Computed values

When RuO2 (rutile, P42/mnm) at ambient pressure is measured, the band gap is 0 eV (metallic, no gap). rutile RuO2 (under 6 GPa) was studied in WC, where its calculated energy gap equals 0.00 eV.
tetragonal TiWAl6 in P4/mmm was studied in PBEsol, where its K0 equals 132 GPa.
orthorhombic GaAlBP3 in C222_1 (under +4.5% shear between [010] and [001]) was studied in PBE0@PBE, where its calculated energy gap equals 2.39 eV.
In the lab, CdSe (F-43m) shows a band gap of 1.7 eV (sphalerite, 300 K, direct). Within PBEsol0, zinc-blende CdSe in F-43m is found to have a calculated minimum direct band gap of 1.796 eV.
Within PBE, monoclinic TaSi2C3 in Cm is found to have an electronic density of states near the Fermi level (within about 0.4 eV) of 0.267 states/eV per atom.
Within r2SCAN+rVV10, monoclinic ordered Sn0.125Ge0.875S in Cm is found to have a heat of formation of -0.36 eV per atom.
hexagonal TaWS2Se2 in P-6m2 was studied in PBE+D3(BJ), where its a equals 3.283 Å, its lattice parameter c equals 12.41 Å, its mass density equals 8.407 g cm⁻³ and its average nearest-neighbor distance equals 2.502 Å.
In experiments on SrNbO3 (Pnma), the volume is 13.07 Å³/atom (diffraction). Within PBE, tetragonal SrNbO3 in P4/mbm is found to have a V/N of 13.3 Å³ per atom.
As measured, Si0.5Ge0.5 (alloy, amorphous) has an optical gap of 1.45 eV (film, hydrogenated a-Si,Ge:H, about 50 at.% Ge, glow discharge, Tauc plot). SiGe in Cm was studied in GW (G0W0 from PBE), where its calculated energy gap equals 0.94 eV.
As measured, HfO2 (Fm-3m) has a volume of 11.15 Å³/atom (diffraction). cubic HfO2 in Fm-3m was studied in PBEsol, where its V/N equals 10.5 Å³ per atom.
Measurements on unstrained RbMnF3 (Pm-3m) find a density of 4.3 g/cm³ (298 K, X-ray density). perovskite RbMnF3 in Pm-3m (-3% biaxial strain in the (001) plane) was studied in PBEsol, where its mass density equals 4.508 g cm⁻³, its average nearest-neighbor distance equals 2.242 Å, its shortest Mn–neighbor distance in the first coordination shell equals 2.049 Å, its distance from manganese to the furthest atom in its first coordination sphere equals 2.166 Å and its strain along the (001) plane normal equals 2.528 %.
orthorhombic ordered W0.5Mo0.5N in Pmma (+3% [010] uniaxial strain, lateral dimensions fixed) was studied in r2SCAN, where its average nearest-neighbor distance equals 2.189 Å, its shortest Mo–neighbor distance in the first coordination shell equals 2.212 Å and its distance from molybdenum to the furthest atom in its first coordination sphere equals 2.214 Å.